Simulation summary

Crystal & Symmetry & System & Functional & Remark & Result & measured \\
\hline
ordered ZnS$_{0.5}$Te$_{0.5}$ & P-4m2 & +3% biaxial strain in the (001) plane & PBEsol+D3(BJ)+U & - & volume per atom 22.6 Å3/atom & - \\
GaSrSiH & P3m1 & +2% biaxial strain in the (0001) plane & PBE0@PBE & - & theoretical bandgap 1.25 eV & - \\
fcc Ir & Fm-3m & - & r2SCAN & - & electron mean free path λ (300 K) 8.481 nm & - \\
WTaSi & P3m1 & on the lattice of TaNbSi & PBEsol & - & basal-plane ρ$_{e}$-ph at room temperature 36.02 uOhm cm; phonon-limited resistivity along the c axis at room temperature 36.82 uOhm cm; electron-phonon coupling parameter 1.035; electron mean free path λ (300 K) 3.141 nm & - \\
rock-salt SrSe & Fm-3m & at 4 GPa & PBEsol & - & polycrystalline Poisson's ratio ν (Hill average) 0.271; isotropic aggregate V$_{P}$ 4.628 km s⁻¹; speed of sound (shear waves, polycrystal) 2.596 km s⁻¹; θ$_{D}$ from elastic constants 284.9 K & - \\
RbO$_{3}$Br & R3m & -1% biaxial strain in the (0001) plane & PBEsol & - & volume per atom 17.5 Å3/atom & - \\
rock-salt BaS & Fm-3m & at 1.5 GPa & WC & - & volume per atom 30.9 Å3/atom & BaS (Fm-3m) at ambient pressure: volume = 32.58 Å³/atom (diffraction) \\
B$_{2}$NAs & P-4m2 & -3% uniaxial strain along [110] & PBEsol & without LO-TO splitting & highest optical phonon frequency at Γ 841 cm-1 & - \\